Computed values

compound	space group	system	method	result	observed
BaAl(BO<sub>3</sub>)(CO<sub>3</sub>)	R3c, #161	-	DFT (PBE)	net moment 0.00 μB per atom	-
NiAsP	Cc, #9	-	HSE06 hybrid DFT	calculated band gap 1.24 eV	-
zinc chloride	Fd-3m, #227	-	r2SCAN meta-GGA	net moment 0.00 μB per atom	-
bismoclite (bismuth oxychloride)	-	-	HSE06+D3	volume 18.0 Å³ per atom	volume 18.49 Å³/atom (293 K, diffraction)
RbAuO<sub>2</sub>	Pmn2<sub>1</sub>, #31	-	r2SCANh	calculated band gap 2.41 eV	-
Ba<sub>3</sub>LaTe<sub>5</sub>	P6<sub>3</sub>/mcm, #193	-	DFT (PBE)	density 5.82 g/cm³; energy above competing phases 87 meV/atom; cohesive energy 4.03 eV/atom; states at Fermi level 0.11 per eV per atom	-
CuSi2P3	Imm2	-	DFT (PBE)	density 3.23 g/cm³; energy above competing phases -69 meV/atom; cohesive energy 4.07 eV/atom; states at Fermi level 0.08 per eV per atom	-
BaDy<sub>2</sub>O<sub>4</sub>	Pnma, #62	-	r2SCAN meta-GGA	energy of formation -3.61 eV per atom	-
CaBiF<sub>7</sub>	P2<sub>1</sub>/m, #11	-	r2SCAN meta-GGA	volume 15.8 Å³ per atom	-
Ta3Re3SiB2	P-62m	-	r2SCAN meta-GGA	calculated band gap 0.00 eV	-
LiTaS<sub>3</sub>	C2/m, #12	non-spin-polarized	r2SCAN meta-GGA	calculated band gap 0.24 eV	-
MgTi<sub>2</sub>O<sub>4</sub>	Cmcm, #63	-	the learned potential PET-MAD, at its own relaxed structure and not DFT's	volume in a learned potential, at its own relaxed structure 9.76 Å³ per atom; formation energy in a learned potential, at its own relaxed structures -3.096 eV per atom; energy above rivals in a learned potential, at its own relaxed structures 41 meV per atom	-
Cs<sub>5</sub>Co<sub>2</sub>O<sub>6</sub>(O<sub>2</sub>)	C2/m, #12	-	r2SCAN+U	density 4.38 g/cm³; energy above competing phases 43 meV/atom	-
barium titanate	Amm2, #38	-	DFT (PBE)	calculated band gap 2.39 eV	BaTiO3 (phase not stated): band gap 3.41 eV (polycrystal, thermal gap extrapolated to 0 K from high-temperature redox enthalpies, high-temperature equilibrium conductivity)
CsKO2	Imm2	-	r2SCAN meta-GGA	energy of formation -1.13 eV per atom	-
Se<sub>4</sub>SCl<sub>2</sub>	C2, #5	-	r2SCAN+rVV10	net moment 0.00 μB per atom	-
NaV<sub>3</sub>Se<sub>4</sub>	C2/m, #12	-	r2SCAN meta-GGA	net moment 0.00 μB per atom	-
CsMoF<sub>4</sub>	P2/m, #10	-	r2SCAN meta-GGA	density 4.39 g/cm³; cohesive energy 4.45 eV/atom	-
K<sub>5</sub>As<sub>2</sub>O<sub>4</sub>(N<sub>3</sub>)<sub>3</sub>	Cm, #8	-	r2SCAN+rVV10	net moment 0.00 μB per atom	-
Pt<sub>4</sub>CuAl<sub>3</sub>	Pbam, #55	-	DFT (PBE)	net moment 0.00 μB per atom	-
K<sub>2</sub>CuNiCl<sub>6</sub>	P2<sub>1</sub>/c, #14	-	r2SCAN+rVV10	volume 22.0 Å³ per atom	-
CsAgH<sub>2</sub>	Fd-3m, #227	-	an optimally tuned hybrid (PBE-based)	tuned share of exact exchange at short range 29.6 %; spread of the Wannier function that it's tuned on 3.33 Å²	-
ferric oxide	C2/m, #12	-	r2SCAN+U	density 4.78 g/cm³; energy above competing phases 45 meV/atom	Fe2O3 (hematite, R-3c): density 5200 kg/m³ (293 K)
Nb5Pd4P4	I4/m	-	r2SCAN meta-GGA	net moment 0.00 μB per atom	-